DFT results

compound; system; functional; cell volume per atom [A^3/atom]; experimental value
hexagonal dilithium peroxide; ε_biax = +2% in the (11-20) plane; DFT-r2SCAN; 8.2; unstrained LiO (P63/mmc): volume = 8.47 Å³/atom (diffraction)